| Crystal | Symmetry | Theory | Result | observed |
|---|---|---|---|---|
| monoclinic MnSbO2(OH) | Cc | r2SCAN+U | density 4.83 g/cm³ | - |
| TaBeGe | P63/mmc | r²SCAN | bulk modulus 177 GPa | - |
| rhombohedral Cs2MgMnF6 | R3m | r2SCAN+U | net moment 0.00 μB per atom | - |
| MgZn2Be3Se6 | C222 | r2SCANh | net moment 0.00 μB per atom | - |
| Sr3FeN3 | P63/m | r²SCAN | bulk modulus 61 GPa | - |
| cubic CuCr2Se4 | Fd-3m | r²SCAN | volume 19.9 Å³ per atom | volume = 19.72 Å³/atom (293 K, diffraction) |
| monoclinic Na2HfO3 | C2/m | GGA-PBE | calculated least direct gap 4.47 eV | - |
| Na3MgSbO5 | C2/m | r²SCAN | density 4.32 g/cm³; energy above competing phases 15 meV/atom; cohesive energy 4.23 eV/atom | - |
| Rb2Cu2ZrS4 | C2/m | HSE06 | calculated least direct gap 0.81 eV | - |
| monoclinic TiBO3 | C2/c | r2SCAN+U+rVV10 | calculated least direct gap 1.97 eV | - |
| hexagonal MnCoP | P-62m | r²SCAN | density 7.09 g/cm³; energy above competing phases 34 meV/atom; cohesive energy 4.39 eV/atom; states at Fermi level 0.36 per eV per atom | - |
| tetragonal RbCrCl3 | I4/mcm | r2SCAN+U | lead of parallel spins with both orders on one structure 8.6 meV per magnetic atom; change of the lead of parallel spins for each 1% more volume -1.37 meV per magnetic atom; excess volume of parallel spins over the opposed order -0.56 %; size of the moments with parallel spins over that in the opposed order 1.00 | - |
| tetragonal CsBaCl3 | I4/mcm | r2SCAN0 | calculated least direct gap 7.30 eV; density 3.12 g/cm³; energy above competing phases 55 meV/atom | - |
| cubic CuFeF6 | Pn-3 | r2SCAN+U | density 3.88 g/cm³; energy above competing phases 6 meV/atom | - |
| Rb2TlLuBr6 | Fm-3m | r2SCAN+rVV10 | energy of formation -1.78 eV per atom | - |
| tetragonal RaMnSbAs | P4/nmm | r²SCAN | largest atomic moment 4.08 μB; magnetisation 0.00 T; size of the spin polarisation at Fermi level 0.0 %; lead of parallel spins over the best other order -380 meV per magnetic atom | - |
| monoclinic Li2Co3O6 | C2/m | r2SCAN+U | calculated band gap 1.63 eV | - |
| Mg(OH)2 | Cmc21 | r2SCAN+U+rVV10 | calculated band gap 5.30 eV | - |
| KTeO3 | R3 | r2SCAN+rVV10 | volume 16.1 Å³ per atom | - |
| CoPtF6 | R-3 | r2SCAN+U | energy of formation -1.89 eV per atom | - |
| rhombohedral CaPdF6 | R-3 | r2SCAN+rVV10 | energy of formation -2.55 eV per atom | - |
| rhombohedral LuCrSe3 | R3c | r2SCAN+rVV10 | density 6.68 g/cm³; energy above competing phases 105 meV/atom; cohesive energy 4.65 eV/atom | - |
| NaCl-type CsCl | - | r²SCAN | calculated band gap 5.48 eV | CsCl (Pm-3m): band gap = 8.3 eV |
| orthorhombic RuVO4 | Cmmm | r²SCAN | largest atomic moment 0.96 μB; magnetisation 0.17 T; size of the spin polarisation at Fermi level 80 %; lead of parallel spins over the best other order -41 meV per magnetic atom | - |